formula  space group  system  theory  remark  result  experimental value
NbPtGa  F-43m  +2% uniaxial strain along [001]  HSE06 hybrid DFT  -  theoretical lowest direct band-gap energy E_dir 0.932 eV  -
HfTi2GeO8  C2/m  -  r2SCAN meta-GGA  -  enthalpy of formation -3.08 eV/atom  -
nitrate of soda  R32, No. 155  -  DFT (PBEsol)  -  lowest zone-centre optic mode frequency (negative when imaginary) 39.31 cm^-1  -
NiIn2  Fm-3m, No. 225  (001) biaxial strain, ε = +2%  SevenNet-l3i5 (machine-learned potential)  -  energy difference ΔE with respect to the unstrained lattice 5.525 meV/atom; average in-plane stress (tensile positive) 2.143 GPa  -
tripotassium orthovanadate  Imm2, No. 44  -  HISS  -  m_e* 0.71 m_0  -
ordered Ga0.25Al0.75N  R3m, No. 160  (0001) biaxial strain, ε = -1%  evGW@r2SCAN  -  theoretical bandgap 4.53 eV  Ga0.25Al0.75N (alloy, wurtzite, P63mc): band gap 5.25 eV (film, 300 K, deep-UV photoluminescence)
SrMg2As2  P-3m1, No. 164  uniaxial ε_[0001] = +4.5%, ε_⊥ = 0  DFT (PBEsol)  -  energy difference ΔE with respect to the unstrained lattice 13.07 meV/atom; uniaxial stress (tension positive) 3.718 GPa  -
CaS3  Aea2  -  r2SCAN meta-GGA  -  lowest zone-centre optic mode frequency (negative when imaginary) -51.07 cm^-1  -
wurtzite carborundum  -  +2.25% shear, axes [11-20] and [1-100]  r2SCAN meta-GGA  -  lowest zone-centre optic mode frequency (negative when imaginary) 269.1 cm^-1; mean electronic dielectric constant ε_∞ 6.592; static refractive index n(0) averaged over directions 2.567  unstrained SiC (2H, P63mc): refractive index 2.6686 (at 500 nm); unstrained SiC (P63mc): electronic permittivity 6.51 (in the basal plane, long-wavelength limit of Cauchy fit to measured indices)
h-boron nitride  P63/mmc, No. 194  -  GW (G0W0@r2SCAN)  -  theoretical lowest direct band-gap energy E_dir 6.553 eV  BN (hexagonal (h-BN), P63/mmc): smallest direct gap 6.4 eV (film, 300 K, photocurrent spectroscopy)
Sn2CuIn  P4/mmm, No. 123  -  HSE06 hybrid DFT  doubtful: it includes the strain energy of another functional's geometry  enthalpy of formation 0.22 eV/atom  -
HfTaAu  P4/nmm  -  GAM  -  density of states N(E) averaged over approximately E_F ± 0.2 eV 0.855 states/eV per atom  -
ordered Ba0.5Sr1.5Zn  P4mm, No. 99  -  AM05  -  volume per atom 37.1 Å³/atom  -
Ca3MgO4  Cmmm, No. 65  -  r2SCAN meta-GGA  -  longest Ca–neighbour distance in the first coordination sphere 2.404 Å  -
ScZr3N4  Cmmm, No. 65  -  OFR2  -  theoretical bandgap 0.00 eV  -
wurtzite zinc(II) sulfide  P63mc, No. 186  (10-10) biaxial strain, ε_∥ = +2%, ε_⊥ = 0  vdW-DF-cx  -  theoretical bandgap 2.04 eV  unstrained ZnS (2H, P63mc): band gap 3.91 eV (2 K, gap at Gamma)
Nb3CrC4  Pm-3m  -  MS1  -  net spin moment 0.29 μB/atom  -
3R-molybdenum(IV) selenide  -  +1.5% strain applied along the [11-20] axis  PET-OMAD-S+D3(BJ) (machine-learned potential)  -  volume per atom 18.7 Å³/atom  -
rutile-type ruthenium oxide  -  +1% strain applied along the [100] axis  AM05  -  volume per atom 10.3 Å³/atom  unstrained RuO2 (P42/mnm): volume 10.46 Å³/atom (diffraction)
CsKTeBr4I2  I-4m2, No. 119  -  DFT (PBEsol)  -  enthalpy of formation -1.13 eV/atom  -
cubic monocalcium silicate perovskite  -  -  DFT-LDA  -  low-frequency dielectric constant 20.5  CaSiO3 (wollastonite, P-1): static permittivity 6.17 (293 K)
caesium peroxide  Cmce, No. 64  +2.25% strain applied along the [010] axis  GAM  without LO-TO splitting  highest phonon wavenumber at q = 0 (without LO–TO splitting) 752 cm^-1  unstrained CsO (Immm): highest zone-centre phonon 742.5 cm⁻¹ (powder, Raman)
Hf2Zr2CN3  P4/mmm, No. 123  -  r2SCAN-L  -  density of states N(E) averaged over approximately E_F ± 0.2 eV 0.281 states/eV per atom  -
FeCd2Ag  P4/mmm, No. 123  (001) biaxial strain, ε = +2%  DFT (PBEsol)  -  unit-cell parameter a 2.925 Å; c lattice constant 7.835 Å; crystal density 9.626 g/cm³; nearest-neighbor distance averaged over all atoms 2.808 Å; shortest center-to-vertex distance in the Ag coordination polyhedron 2.925 Å; longest Ag–neighbour distance in the first coordination sphere 2.931 Å  -